Ni<sub>3</sub>Ba [R-3m, #166], +3% biaxial strain in the (0001) plane, other dimensions held by MACE-MPA-0 (machine-learned potential) → total energy per atom referenced to zero strain 23.30 meV/atom, mean in-plane stress (negative in compression) 5.796 GPa
Ta<sub>2</sub>TiNb<sub>2</sub>C<sub>5</sub> [R3m, #160], at 2 GPa by DFT-PBEsol → volume per atom 10.7 A^3/atom
Cr3Si-type Mo<sub>3</sub>Si by r2SCAN+SOC → calculated E<sub>g</sub> 0.00 eV; vs measured: band gap = 0 eV (a metal, no gap)
GePt<sub>2</sub>S<sub>4</sub>Se<sub>2</sub> [P3m1, #156] by hybrid DFT (HSE06) → calculated lowest direct band-gap energy E<sub>dir</sub> 1.593 eV
SnCdBeO<sub>4</sub> [I-4, #82] by SevenNet-0+D3(BJ) (machine-learned potential) → wavenumber of the lowest-lying optical phonon at the Brillouin zone centre (negative if imaginary) 103.2 cm⁻¹
CuGeF<sub>6</sub> [R-3, #148] by WC → average DOS within approximately ±0.2 eV of the Fermi level 0.590 states/eV per atom, spin polarisation of the electronic states near the Fermi level -100 %, maximum atom-resolved spin moment 0.737 Bohr magnetons
Hf<sub>6</sub>CN<sub>5</sub> [C2/m, #12] by DFT-PBEsol → volume per atom 11.5 A^3/atom
Al<sub>6</sub>Mg<sub>2</sub>N [Fm-3m, #225] by PET-MAD-S 1.6 (machine-learned potential) (remark: doubtful: the cell is unstable against strain in DFT) → G<sub>H</sub> 6.95 GPa, Young's modulus (Voigt–Reuss–Hill average) 20.13 GPa, elastic constant C<sub>11</sub> 70.16 GPa, elastic constant C<sub>12</sub> 63.00 GPa, elastic constant C<sub>44</sub> 10.81 GPa, ν<sub>H</sub> 0.449
TlAgBr2Cl2 [Cm] by DFT (LDA) (remark: doubtful: it includes the strain energy of another functional's geometry) → ΔH<sub>f</sub> -0.71 eV per atom
Pt<sub>3</sub>Mn<sub>2</sub>Fe [P3m1, #156] by optPBE-vdW (remark: not the ground state; doubtful: it includes the strain energy of another functional's geometry) → ΔH<sub>f</sub> -0.04 eV per atom
Nb3TiGe2Sn2 [P3m1] by PET-OMAD-S (machine-learned potential) → elastic constant C<sub>44</sub> 125.5 GPa, ν<sub>H</sub> 0.275, longitudinal acoustic velocity (polycrystalline average) 5.306 km/s, speed of sound (shear waves, polycrystal) 2.957 km/s, θ<sub>D</sub>^el 366.2 K
Pt<sub>3</sub>Ta [Pm-3m, #221], +1% biaxial strain in the (110) plane by TM → average DOS within approximately ±0.2 eV of the Fermi level 1.259 states/eV per atom, average Fermi velocity 2.509 10⁵ m/s, total energy per atom referenced to zero strain 3.589 meV/atom, mean in-plane stress (negative in compression) 3.850 GPa
FeIn<sub>2</sub>BiO<sub>6</sub> [R3, #146] by MACE-MPA-0 (machine-learned potential) (remark: not the ground state) → volume per atom 13.4 A^3/atom
monoclinic NbTe<sub>2</sub>, +2.25% uniaxial strain along [010], other dimensions held by DFT (LDA) → calculated E<sub>g</sub> 0.00 eV; vs measured: unstrained NbTe2 (C2/m): band gap = 0 eV (a metal, no gap)
double perovskite Sr2AlTaO6 [Fm-3m], +2% uniaxial strain along [110] by WC → calculated lowest direct band-gap energy E<sub>dir</sub> 3.524 eV
GaAl<sub>3</sub>Au<sub>2</sub>Rh<sub>4</sub>Mn<sub>2</sub>Ti<sub>4</sub> [Fmm2, #42] by HSEsol → average DOS within approximately ±0.4 eV of the Fermi level 0.262 states/eV per atom
SiO<sub>2</sub> [Ama2, #40] by optB88-vdW → effective mass of electrons 1.39 m₀; vs measured: SiO2 (amorphous): electron mass = 0.5 m_e (film, tunnelling effective mass, thermally grown thin oxide, Fowler-Nordheim tunnelling)
In<sub>3</sub>TiC<sub>3</sub> [P6<sub>3</sub>/mmc, #194], on the lattice of ScIn3C3 by HISS → maximum atom-resolved spin moment 0.832 Bohr magnetons
CuKCs<sub>4</sub>O<sub>2</sub>Se [P4/mmm, #123] by DFT-PBEsol → G<sub>H</sub> 8.08 GPa, Young's modulus (Voigt–Reuss–Hill average) 21.62 GPa, elastic constant C<sub>11</sub> 39.04 GPa, elastic constant C<sub>12</sub> 9.83 GPa, elastic constant C<sub>13</sub> 13.35 GPa
Fe2Pd5 [C2/c] by PBEsol+DMFT → maximum PM-phase persistent d-shell moment 2.935 Bohr magnetons, largest instantaneous d-shell moment m<sub>inst</sub> 3.051 Bohr magnetons
RuTlCsH<sub>6</sub> [F-43m, #216] by DFT-PBEsol → volume per atom 12.8 A^3/atom
C<sub>7</sub>H<sub>6</sub>ClNO<sub>2</sub> [P-1, #2], at 1.5 GPa by r2SCAN+D3(BJ) (remark: doubtful: the cell isn't fully relaxed) → volume per atom 9.3 A^3/atom; vs measured: C7H6ClNO2 (P-1) at ambient pressure: volume = 10.99 Å³/atom (293 K, diffraction)
Ni<sub>2</sub>La<sub>3</sub>S<sub>6</sub> [I4/mmm, #139], +2.4% biaxial strain in the (001) plane by DFT (r2SCAN) → ε<sub>⊥</sub> (normal to the (001) plane) -1.387 %
Co<sub>3</sub>Fe<sub>2</sub> [P3m1, #156], -1% uniaxial strain along [0001] by DFT (r2SCAN) → volume per atom 11.2 A^3/atom
Sn<sub>3</sub>RhCa<sub>4</sub> [Pmm2, #25] by r2SCAN-L (remark: doubtful: it includes the strain energy of another functional's geometry) → ΔH<sub>f</sub> -0.61 eV per atom
PtZn7Cd [Fmm2] by r2SCAN+rVV10 → average DOS within approximately ±0.2 eV of the Fermi level 0.232 states/eV per atom
CaSiN2 [I-42d] by MACE-MPA-0 (machine-learned potential) → elastic constant C<sub>44</sub> 100.7 GPa, ν<sub>H</sub> 0.285, longitudinal acoustic velocity (polycrystalline average) 8.241 km/s, speed of sound (shear waves, polycrystal) 4.521 km/s, θ<sub>D</sub>^el 652.5 K
SrRuFeO6 [P-31c], -4.5% biaxial strain in the (0001) plane by M05 (remark: doubtful) → magnetic moment per atom 0.00 μB/atom
Ti<sub>5</sub>GaInSb<sub>7</sub> [R3m, #160] by DFT-PBEsol → average DOS within approximately ±0.4 eV of the Fermi level 0.861 states/eV per atom, spin polarisation of the electronic states near the Fermi level -5.03 %, maximum atom-resolved spin moment 0.828 Bohr magnetons
ZnBe<sub>3</sub>Te<sub>3</sub>S [Imm2, #44], Cm order with 42% unlike pairs by DFT-PBEsol → volume per atom 21.3 A^3/atom
Cd<sub>3</sub>Au<sub>4</sub>Mn [I4/mmm, #139], on the lattice of MnAu4Zn3 by PBEsol+DMFT → calculated E<sub>g</sub> 0.00 eV
AlO [Imm2, #44], -1% biaxial strain in the (010) plane by vdW-DF2 → harmonic mean of the directional hole effective masses 1.504 m₀, total energy per atom referenced to zero strain 2.081 meV/atom, mean in-plane stress (negative in compression) -2.173 GPa